First-principles data

Ge3Pb5 (No. 215)
functional: PET-OMAD-S (machine-learned potential)
speed of sound (longitudinal, polycrystalline): 2.623 km/s
S-wave velocity of the polycrystalline material: 1.236 km/s
Debye temperature from elastic constants: 127.8 K

zinc-blende BeS (F-43m), +2% biaxial strain in the (110) plane, other dimensions held
functional: r2SCAN meta-GGA
mean nearest-neighbour distance: 2.129 Å
d_min(S–first shell): 2.129 Å
longest S–X distance (X = first-shell neighbor): 2.148 Å

NaAgLiSb (No. 186), +0.5% (0001) biaxial strain
functional: PET-OMat-S (machine-learned potential)
lowest q = 0 optical phonon frequency ν_opt (minus sign if imaginary): 29.47 cm-1

MnPt5 (Cmmm)
functional: SCAN+rVV10
net magnetic moment μ: 0.86 μ_B/atom

Nb2SnS6 (No. 164)
functional: r2SCAN+rVV10
enthalpy of formation: -1.01 eV per atom

Ruddlesden–Popper Sr3Ti2O7 (I4/mmm), +0.8% biaxial strain in the (001) plane
functional: DFT-LDA
cell volume per atom: 12.6 Å^3/atom
measured: unstrained Sr3Ti2O7 (I4/mmm): volume 12.92 Å³/atom (diffraction)

In3GaN4 (No. 121), +3% (001) biaxial strain
functional: GFN1-xTB (tight binding)
ΔE vs. the undeformed cell: 9.538 meV per atom
⟨σ_∥⟩ (tension positive): 3.141 GPa

YbCd2Sb2 (No. 164)
functional: HSE06 hybrid DFT
remark: doubtful
computed minimum direct energy gap: 0.673 eV

kesterite Ag2ZnSnS4
functional: r2SCAN meta-GGA
highest Γ-point phonon frequency of the simulation cell: 339.6 cm-1

Hf2WTiSi4 (No. 25)
functional: MACE-MPA-0 (machine-learned potential)
remark: doubtful: it relaxed to a cell whose proportions differ from the given one's by over 8%
cell volume per atom: 16.5 Å^3/atom

CuAl7 (No. 225)
functional: HSE06 hybrid DFT
remark: doubtful: it includes the strain energy of another functional's geometry
enthalpy of formation: -0.02 eV per atom

LiYPtPb (No. 216), using the LiYPtSn cell parameters
functional: B3LYP
computed E_gap: 1.40 eV

GaB2NAs2 (No. 156), at a pressure of 1.5 GPa
functional: HSE06 hybrid DFT
cell volume per atom: 12.9 Å^3/atom

BaCaIr2N2 (P-4m2)
functional: DFT (PBEsol)
cell volume per atom: 18.1 Å^3/atom

ScAsSe (No. 139)
functional: PET-OMat-S (machine-learned potential)
remark: without LO-TO splitting
maximum zone-center phonon frequency (no LO-TO splitting): 214 cm-1

Sn7Sb (I-42m), on the lattice of Sn7Ge
functional: r2SCAN meta-GGA
remark: without LO-TO splitting
maximum zone-center phonon frequency (no LO-TO splitting): 148 cm-1

CsPSSe2 (Immm), +0.8% uniaxial strain along [100]
functional: HSE06 hybrid DFT
cell volume per atom: 36.1 Å^3/atom

LaSbO3 (No. 160)
functional: r2SCAN meta-GGA
ρ_calc: 4.979 g cm⁻³
mean nearest-neighbour distance: 2.044 Å
a: 6.595 Å
lattice parameter c: 8.198 Å
avg. NN distance at the Sb site (3 neighbors): 1.972 Å

1T-VS2 (P-3m1)
functional: rVV10
remark: without LO-TO splitting
maximum zone-center phonon frequency (no LO-TO splitting): 397 cm-1
measured: highest zone-centre phonon 390 cm⁻¹ (powder, 5 K, far-infrared absorption in a CsI pellet)

Pt4CuAgGa2 (No. 65)
functional: HSE06 hybrid DFT
remark: doubtful: the cell and its end members may not have kept one structure
E_mix (ref. Pt2CuGa and Pt2AgGa, both I4/mmm): 10.49 meV per atom

wurtzite AlP (No. 186), +1.6% biaxial strain in (0001), no Poisson relaxation
functional: HSE06 hybrid DFT
computed minimum direct energy gap: 3.004 eV
measured: unstrained AlP (F-43m): smallest direct gap 3.6 eV (298 K, at zone centre)

chalcopyrite ZnGeP2 (No. 122), -1.5% biaxial strain in (001), no Poisson relaxation
functional: DFT (PBEsol)
lowest q = 0 optical phonon frequency ν_opt (minus sign if imaginary): 89.77 cm-1

BiSI (No. 156)
functional: rVV10
cell volume per atom: 33.3 Å^3/atom
measured: BiSI (Pnma): volume 29.62 Å³/atom (diffraction)

YPdAs (No. 62)
functional: DFT (PBEsol)
Voigt–Reuss–Hill shear modulus: 61.30 GPa
Hill-averaged Young's modulus: 157.5 GPa
ν_H: 0.285
speed of sound (longitudinal, polycrystalline): 5.030 km/s
S-wave velocity of the polycrystalline material: 2.760 km/s
Debye temperature from elastic constants: 345.8 K

In4P3As (No. 25)
functional: HSE06 hybrid DFT
computed E_gap: 1.11 eV

α-cristobalite GeO2 (No. 92)
functional: DFT (PBEsol)
cell volume per atom: 14.9 Å^3/atom
measured: GeO2 (P42/mnm): volume 9.21 Å³/atom (diffraction)

TiSe (No. 187)
functional: r2SCAN+rVV10
cell volume per atom: 17.0 Å^3/atom
measured: TiSe (P63/mmc): volume 17.06 Å³/atom (diffraction)

NbW5Ta2 (No. 139)
functional: rMS-RPBEl
average DOS within approximately ±0.2 eV of the Fermi level: 0.468 states/eV per atom

CrO (No. 131)
functional: OFR2
remark: not the ground state
net magnetic moment μ: 1.61 μ_B/atom

LiKHgTe (No. 216)
functional: DFT (PBEsol)
electron effective mass: 0.31 m_e

Ni5Al3 (No. 65), +3% (010) biaxial strain
functional: EAM (force field)
cell volume per atom: 11.5 Å^3/atom

CoSi (No. 12)
functional: r2SCAN meta-GGA
avg. NN distance at the Co site (4 neighbors): 2.300 Å